Computed values

compound; space group; case; method; remark; highest Γ-point phonon frequency [cm-1]; observed
scheelite-type YVO4; I41/a; -2% uniaxial strain along [001]; r2SCAN; without LO-TO splitting; 850; unstrained YVO4 (I41/a): highest zone-centre phonon = 829.4 cm⁻¹ (Raman scattering)
V2PdSi2; Immm; using the Ti2PdSi2 cell parameters; HSE03; without LO-TO splitting; 478; -
In3AlSe6; R3; using the In3AlS6 cell parameters; MACE-MPA-0 (machine-learned potential); without LO-TO splitting; 340; -
InAl5P6; C222; -; r2SCAN; without LO-TO splitting; 449; -
BiTeF; P3m1; -0.8% uniaxial strain along [11-20]; HSE06+D3; without LO-TO splitting; 176; -
K2CdSnS4; I-4; -; r2SCAN; without LO-TO splitting; 353; -
NbZr2C; Cmcm; (010) plane strained biaxially by +2%; PBEsol; without LO-TO splitting; 485; -
PtAg5; Cmmm; -; r2SCAN; without LO-TO splitting; 172; -